* TiPdGe [P-62m, #189], +1% strain applied along the [1-100] axis: DFT (r2SCAN) lattice constant a 6.641 Å, lattice constant c 3.695 Å, density 8.056 g/cm³, mean distance to the nearest neighbour 2.562 Å, shortest distance from Ge to its first shell of neighbours 2.479 Å, longest distance from Ge to its first shell of neighbours 2.730 Å [measured: unstrained TiPdGe (P-62m): a = 6.603, c = 3.7 Å (X-ray diffraction)]
* A15 Cr3Pt [Pm-3n], at 10 GPa: DFT (r2SCAN) lattice constant a 4.579 Å, density 12.14 g/cm³, mean distance to the nearest neighbour 2.357 Å, shortest distance from Cr to its first shell of neighbours 2.289 Å, longest distance from Cr to its first shell of neighbours 2.804 Å, change in volume -3.225 % [measured: Cr3Pt (A15, Pm-3n) at ambient pressure: a = 4.706 Å]
* MnSn4 [Fmmm, #69]: DFT (PBEsol) lattice constant a 6.217 Å, lattice constant b 6.273 Å, lattice constant c 12.19 Å, density 7.405 g/cm³, mean distance to the nearest neighbour 2.713 Å
* Ta3Nb2VAs3P3 [C2, #5], +1.5% strain applied along the [001] axis: DFT (r2SCAN) lattice constant a 4.766 Å, lattice constant b 11.45 Å, lattice constant c 7.634 Å, density 9.247 g/cm³, mean distance to the nearest neighbour 2.529 Å, shortest distance from As to its first shell of neighbours 2.554 Å
* Lu2S3 [R-3m, #166], +2% biaxial strain parallel to (0001): HSE06+D3 lattice constant a 3.982 Å, lattice constant c 28.72 Å, density 5.636 g/cm³, mean distance to the nearest neighbour 2.644 Å, shortest distance from Lu to its first shell of neighbours 2.583 Å, longest distance from Lu to its first shell of neighbours 2.890 Å [measured: unstrained Lu2S3 (rhombohedral, R-3c): density 6.26 g/cm³ (298 K)]
* Mg2ScPd9 [R-3m, #166], at 4 GPa: DFT (r2SCAN) lattice constant a 5.120 Å, lattice constant c 26.20 Å, density 8.806 g/cm³, mean distance to the nearest neighbour 2.672 Å, shortest distance from Sc to its first shell of neighbours 2.956 Å, longest distance from Sc to its first shell of neighbours 2.956 Å
* MgPb3Sn2S6 [P3m1]: DFT (r2SCAN) lattice constant a 4.084 Å, lattice constant c 20.29 Å, density 6.095 g/cm³, mean distance to the nearest neighbour 2.872 Å, shortest distance from S to its first shell of neighbours 2.719 Å, longest distance from S to its first shell of neighbours 2.993 Å
* Pt3Ni4Ge4 [P3m1], +2.4% uniaxial strain along [0001]: DFT (r2SCAN) lattice constant a 3.926 Å, lattice constant c 11.78 Å, density 11.73 g/cm³, mean distance to the nearest neighbour 2.398 Å, shortest distance from Pt to its first shell of neighbours 2.427 Å, longest distance from Pt to its first shell of neighbours 2.947 Å
* BeAg2SnS4 [I-42m, #121]: DFT (r2SCAN) lattice constant a 5.252 Å, lattice constant c 12.25 Å, density 4.637 g/cm³, mean distance to the nearest neighbour 2.277 Å
* ordered GaTe0.5S0.5 [P-3m1, #164], +1.6% strain applied along the [1-100] axis: HSE06+D3 lattice constant a 3.882 Å, lattice constant c 32.85 Å, density 4.680 g/cm³, mean distance to the nearest neighbour 2.464 Å, shortest distance from S to its first shell of neighbours 2.408 Å, longest distance from S to its first shell of neighbours 2.431 Å
* Ru3Co2 [I4/mmm, #139], +1.2% strain applied along the [001] axis: DFT (PBEsol) lattice constant a 2.605 Å, lattice constant c 18.01 Å, density 11.44 g/cm³, mean distance to the nearest neighbour 2.521 Å, shortest distance from Co to its first shell of neighbours 2.446 Å, longest distance from Co to its first shell of neighbours 2.605 Å
* SmRh3B [Pm-3m, #221]: DFT (PBEsol) lattice constant a 4.179 Å, density 10.69 g/cm³, mean distance to the nearest neighbour 2.263 Å [measured: a = 4.195 Å (diffraction)]
* ZnAu2Ga [P63/mmc, #194]: DFT (r2SCAN) lattice constant a 4.320 Å, lattice constant c 8.628 Å, density 12.60 g/cm³, mean distance to the nearest neighbour 2.675 Å, shortest distance from Ga to its first shell of neighbours 2.621 Å, longest distance from Ga to its first shell of neighbours 2.621 Å
* HfZrTiTe6 [Cm, #8], +2% strain applied along the [010] axis: r2SCAN+D3(BJ) lattice constant a 14.89 Å, lattice constant b 3.985 Å, lattice constant c 9.511 Å, density 6.695 g/cm³, mean distance to the nearest neighbour 2.828 Å, shortest distance from Zr to its first shell of neighbours 2.864 Å
* CoVO4 [Cmmm], +1% biaxial strain in the (100) plane: DFT (r2SCAN) lattice constant a 6.143 Å, lattice constant b 6.309 Å, lattice constant c 2.857 Å, density 5.215 g/cm³, mean distance to the nearest neighbour 1.875 Å, shortest distance from O to its first shell of neighbours 1.862 Å
* MgLa2CoAg [P4/mmm, #123]: DFT (r2SCAN) lattice constant a 5.165 Å, lattice constant c 4.986 Å, density 5.854 g/cm³, mean distance to the nearest neighbour 2.748 Å